Simulation summary

Crystal; Symmetry; System; Method; Result; experimental value
Ba2SrO3; Cmcm; at 4.5 GPa; HSE06 hybrid DFT; average volume per atom 18.3 A^3/atom; -
Nb₂Mo₃; R3̄m; -; HSE06 hybrid DFT; "electronic density of states near the Fermi level (within about 0.2 eV) 0.421 states/eV per atom; arithmetic mean of the Voigt and Reuss shear moduli 95.05 GPa; polycrystalline Young's modulus (Hill) 252.2 GPa; single-crystal elastic constant C11 378.9 GPa; single-crystal elastic constant C12 165.5 GPa; single-crystal elastic constant C13 202.1 GPa"; -
perovskite-type LaRh₃B; -; -; r2SCAN meta-GGA; "a 4.258 Å; density ρ 9.861 g/cc; average nearest-neighbor distance 2.305 Å"; a = 4.242 Å (diffraction)
Li₃CeBi₂; P3̄m1; under biaxial strain of -0.75% in the (101̄0) plane; r2SCAN meta-GGA; magnetic moment per atom 0.17 μ_B/atom; -
Cd3Zn3S2Te4; P3m1; -; Stillinger-Weber (force field); bulk modulus 55 GPa; -
MgTaN2; R-3m; -; DFT (PBEsol); electronic density of states near the Fermi level (within about 0.4 eV) 0.271 states/eV per atom; -
thallium hexafluoroarsenate (TlAsF₆); R3̄; under biaxial strain of +1.5% in the (112̄0) plane; r2SCAN meta-GGA; ε(0) 9.8; -
Cs2AgAuTe2; P-6m2; +0.5% uniaxial strain along [0001]; r2SCAN50; average volume per atom 36.6 A^3/atom; -
CaAs₂S₃O; Cm; -; SevenNet-l3i5 (machine-learned potential); lowest zone-center optical phonon frequency (negative if imaginary) -108.5 cm⁻¹; -
LiCaBN2; I-4m2; -; DFT (PBEsol); "arithmetic mean of the Voigt and Reuss shear moduli 11.87 GPa; polycrystalline Young's modulus (Hill) 33.54 GPa; single-crystal elastic constant C11 76.54 GPa; single-crystal elastic constant C12 65.20 GPa; single-crystal elastic constant C13 50.25 GPa"; -
Ba2LaTaO6; R-3; -3% biaxial strain in the (0001) plane, other dimensions held; r2SCAN meta-GGA; "lowest zone-center optical phonon frequency (negative if imaginary) -62.67 cm⁻¹; mean high-frequency relative permittivity 4.357; long-wavelength refractive index n∞ averaged over polarisation directions 2.087; signed birefringence (nε − nω) -0.027"; -
Sr₂Hg₂PAs; P6̄m2; -; DFT (PBEsol); formation energy per atom -0.60 eV/atom; -